DFT results

With PBE+D3(BJ), we obtain for chloromagnesite (Cl2Mg) (ε_biax = +3% in the (0001) plane, all other strains zero) a min. optical phonon freq. at Γ (imag. as negative) of 150.3 cm^-1 and an average electronic part of the relative permittivity of 2.788.

With PW91, we obtain for GeO4Ti (Cmmm, no. 65) a calculated bandgap energy of 1.20 eV.

With LDA (VWN), we obtain for CoMnP (Pnma, no. 62) a density of electronic states g(E) within roughly 0.4 eV on either side of the Fermi level of 0.631 states/eV per atom, an electron spin polarization in an energy window around EF of -14.98 % and a maximum site-projected spin moment of 2.468 μB.

With PET-OMat-S (machine-learned potential), we obtain for orthorhombic Cl2Pb ((001) biaxial strain, ε = +4.5%) a volume of 29.4 Å³/atom. In experiments on unstrained Cl2Pb (Pnma), the volume is 25.91 Å³/atom (diffraction).

With DFT (PBE), we obtain for B2CLuNi2 (I4/mmm, no. 139) a volume of 10.6 Å³/atom.

With DFT (PBE), we obtain for AlAs3GaIn (P3m1, no. 156) a c44 of 29.59 GPa, a Poisson's ratio (Voigt–Reuss–Hill average) of 0.258, a theoretical Vickers hardness (Hv, empirical model) of 4.937 GPa, a vL (polycrystal) of 4.608 km s⁻¹, an aggregate shear-wave velocity VS of 2.631 km s⁻¹ and a θD^el of 295.5 K.

Calculations on O4TiZr (P-4m2, no. 115) with rSCAN yield a volume of 10.5 Å³/atom.

Calculations on a free-standing 2D crystal of S8Sn3Zr with DFT-LDA (remark: doubtful: the differences between the cells may be largely numerical noise or rounding) yield a conduction-band effective mass of 0.36 mₑ.

With rev-vdW-DF2, we obtain for AlAs2B (Pmm2, no. 25) a mass density of 3.584 g/cm³, an average nearest-neighbor distance of 2.071 Å, a unit-cell parameter a of 3.672 Å, a c-axis lattice parameter of 6.641 Å and a mean first-shell distance at the As site of 2.024 Å.

Calculations on Pt2CuAl6 (I4/mmm) (+0.75% biaxial strain in the (001) plane) with r²SCAN+SOC yield a density of electronic states g(E) within roughly 0.2 eV on either side of the Fermi level of 0.348 states/eV per atom, a ΔE vs. the undeformed cell of 1.083 meV per atom and a mean in-plane stress σ∥ (positive = tensile) of 1.290 GPa.

Calculations on O4Sn3Zn (P4mm, no. 99) (6 GPa) with r²SCAN+rVV10 yield a unit-cell parameter a of 3.764 Å, a c-axis lattice parameter of 8.402 Å, a mass density of 6.771 g/cm³, an average nearest-neighbor distance of 2.106 Å, a shortest Sn–neighbor distance in the first coordination shell of 2.175 Å and a longest Sn bond length in the first coordination shell of 2.219 Å.

Calculations on P4Sn3 (P6_3/m, no. 176) with DFT (PBE) yield a compression modulus of 40 GPa.

With DFT (PBEsol), we obtain for CdZnC4N4S4 (I-4) a volume of 20.3 Å³/atom.

Calculations on SeTeTi (P-6m2, no. 187) with rev-vdW-DF2 yield a ΔHf of -0.79 eV/atom.

With DFT (PBEsol), we obtain for CaLiSi (P4/nmm, no. 129) a calculated bandgap energy of 0.00 eV.

Calculations on Al3GaO8Zn2 (Cm, no. 8) with MACE-MPA-0+D3(BJ) (machine-learned potential) yield a volume of 10.1 Å³/atom.